formula & symmetry & system & theory & volume [Å³/atom] & observed \\
\hline
trigonal Zr$_{27}$O$_{49}$ & P3m1 & under biaxial strain of -0.8% in the (11$\bar{2}$0) plane & MACE-MPA-0 (machine-learned potential) & 12 & - \\
cubic MnPtCoGe & F$\bar{4}$3m & - & r2SCAN-L & 14 & - \\
α-B$_2$O$_3$ & P3$_1$21 & ε_[0001] = +1.5%, uniaxial & DFT (PBEsol) & 9 & unstrained B2O3 (P3121): volume = 9.05 Å³/atom (diffraction) \\
trigonal CdZrF$_6$ & P$\bar{3}$1c & - & DFT (r2SCAN) & 16 & - \\
Zr2Rh4NiPd & Cmmm & - & DFT (r2SCAN) & 15 & - \\
trigonal Ga$_2$Al$_2$As$_3$Sb & P3m1 & - & GFN1-xTB (tight binding) & 24 & - \\
tetragonal ThPb & P4/mmm & - & PET-OMat-S (machine-learned potential) & 30 & ThPb (I41/amd): volume = 29.15 Å³/atom (diffraction) \\
orthorhombic Ba$_4$TiRuO$_8$ & Cmmm & ε_[010] = -0.5%, uniaxial & DFT (r2SCAN) & 15 & - \\
monoclinic AgTaI$_6$ & C2/m & - & PET-OMat-S+D3(BJ) (machine-learned potential) & 36 & - \\
rhombohedral Si$_3$W$_2$C$_2$N$_3$ & R3m & at 16 GPa & DFT (PBEsol) & 8 & - \\
ZrGeSiN4 & Imma & - & MACE-MPA-0 (machine-learned potential) & 11 & - \\
tetragonal Sr$_2$CoO$_3$Cl & P4/nmm & ferromagnetically ordered & DFT (PBEsol) & 15 & Sr2CoO3Cl (P4/nmm): volume = 15.57 Å³/atom (diffraction) \\